Crystal & Space group & System & Method & Remark & VBM depth below vacuum [eV] & experimental value \\
\hline
SiAsS & - & neutral As vacancy in a sheet, 36-atom cell & DFT (r2SCAN) & - & 5.11 & - \\
WMoSSe$_{3}$ & - & neutral Se vacancy (V$_{\mathrm{Se}}$) (site 1 of 3) in a sheet, supercell size: 36 atoms & HISS & doubtful & 6.12 & - \\
HgPtCl$_{6}$ & C2/m, no. 12 & free-standing 2D crystal, thickness of 3 layers & HSE06+D3 & - & 7.66 & - \\
K$_{2}$LiScCl$_{6}$ & I4/m, no. 87 & (100) surface plane, 3.4 Å thick film & DFT-PBEsol & - & 6.48 & - \\
CdHg$_{2}$ZnS$_{4}$ & P3m1, no. 156 & (11-20) surface plane, 10.1 Å thick film & r²SCAN+rVV10 & - & 5.96 & - \\
ordered BaSe$_{0.5}$Te$_{0.5}$ & Pmmn, no. 59 & (100) surface plane, 11.9 Å thick film & DFT-PBEsol & - & 3.88 & - \\
Cs$_{2}$MnBr$_{6}$ & Fm-3m, no. 225 & (111) surface plane, 12.2 Å thick film & TASK & - & 6.37 & - \\
MgZnSe2 & Pmc21 & (010) surface, 14.2 Å film & DFT-PBEsol & - & 5.95 & - \\
ordered Hf$_{0.5}$Zr$_{0.5}$S$_{2}$ & C2/m, no. 12 & free-standing 2D crystal, thickness of 2 layers & HSE06+D3 & - & 7.02 & - \\
NaNpCO$_{5}$ & Pmn2$_{1}$, no. 31 & (100) surface plane, 9.7 Å thick film & HISS & - & 4.01 & - \\
MgAs$_{2}$ & - & slab model of the (001) surface, ~8 Å thick, outermost As replaced by Sb & DFT (r2SCAN) & - & 4.56 & - \\
monoclinic AlNbO4 & C2/m & (001) surface, 18.5 Å film & HSE06@PBE & - & 8.13 & - \\
MgCdTe2 & Pmn21 & (100) surface, 11.4 Å film & hybrid DFT (HSE06) & - & 6.11 & - \\
Rb$_{2}$MgCl$_{2}$I$_{2}$ & I4/mmm, no. 139 & (100) surface plane, 12.7 Å thick film & hybrid DFT (HSE06) & - & 6.00 & - \\
MgCrO$_{3}$ & R-3, no. 148 & (10-11) surface plane, 8.2 Å thick film & hybrid DFT (HSE06) & - & 5.28 & - \\
GeAs$_{2}$ (germanium diarsenide) & Pbam, no. 55 & free-standing 2D crystal, thickness of 2 layers & HSEsol & - & 5.27 & - \\
Cs$_{2}$NaTiBr$_{6}$ & Fm-3m, no. 225 & (110) surface plane, 7.7 Å thick film & DFT-PBEsol & - & 4.00 & - \\
Cs$_{2}$PdBi$_{2}$ & Cmcm, no. 63 & (010) surface plane, 22.7 Å thick film & HSE12 & - & 2.69 & - \\
InRhF$_{6}$ & C2/m, no. 12 & free-standing 2D crystal, thickness of 3 layers & DFT (LDA) & - & 7.33 & - \\
Pb2CdS2Se & P1 & (010) surface, 4.2 Å film & hybrid DFT (HSE06) & - & 5.53 & - \\
Hf$_{3}$Zr$_{2}$S$_{4}$Se$_{6}$ & - & free-standing 2D crystal & HISS & - & 6.75 & - \\
KBaSb & F-43m, no. 216 & (110) surface plane, 14.4 Å thick film & HISS & - & 3.42 & - \\
CaLaCuTe$_{3}$ & P2$_{1}$/m, no. 11 & (010) surface plane, 6.4 Å thick film & HSE03 & - & 4.48 & - \\
ilmenite-type calcium metastannate & - & (11-20) surface plane, 11.0 Å thick film & BLYP & - & 5.85 & CaSnO3 (Pnma): ionisation energy = 8.207 eV (film, 17 nm, in situ UPS) \\
Sr2YSbO6 & P21/c & (010) surface, 5.9 Å film & hybrid DFT (HSE06) & - & 5.81 & - \\
stannite CuZn2InS4 & I-42m & (100) surface, 13.6 Å film & hybrid DFT (HSE06) & - & 5.79 & - \\
GeP (germanium monophosphide) & R3m, no. 160 & free-standing 2D crystal, thickness of 2 layers & PBEsol+D3 & doubtful & 5.20 & - \\
LiVSe$_{2}$ & R3m, no. 160 & (11-20) surface plane, 10.1 Å thick film & DFT (LDA) & - & 4.94 & - \\
Ba$_{2}$TiMnSe$_{6}$ & P-3m1, no. 164 & (10-10) surface plane, 12.0 Å thick film & hybrid DFT (HSE06) & not the ground state & 4.31 & - \\
Zr$_{4}$S$_{5}$SeTe$_{2}$ & Pm, no. 6 & free-standing 2D crystal, 1 monolayer & r²SCAN+D3(BJ) & - & 5.35 & - \\
MgBeCd$_{2}$Te$_{4}$ & Cm, no. 8 & (010) surface plane, 4.4 Å thick film & DFT-PBEsol & - & 5.58 & - \\
Al$_{2}$PN & Cm, no. 8 & (010) surface plane, 15.6 Å thick film & PBEsol+D3 & - & 5.37 & - \\